Computed values

| Crystal | Symmetry | System | Method | Remark | Result | experiment |
|---|---|---|---|---|---|---|
| La1 N4 Y3 | Pm-3m | - | DFT (PBEsol) | doubtful: it includes the strain energy of another functional's geometry | excess enthalpy over a mechanical mixture of Fm-3m LaN and Fm-3m YN 71.35 meV/atom | - |
| Fe1 Ni3 | - | (111) film, slab thickness of about 8 Å | DFT (PBEsol) | - | WF 5.18 eV | - |
| Sb2 Se1 Te2 | R3m | sheet, 2-layer-thick film | HSE06@PBE | - | computed bandgap 0.60 eV | bulk Sb2 Se1 Te2 (alloy, R-3m): band gap = 0.42 eV (98 K, FTIR) |
| Hf1 Nb1 Te4 | P-6m2 | As substitutional on Te (AsTe) (next to 3 Nb), 25% As-doped | rev-vdW-DF2 | - | electronic DOS in a window of about ±0.4 eV centered on the Fermi energy 0.620 states/eV per atom | - |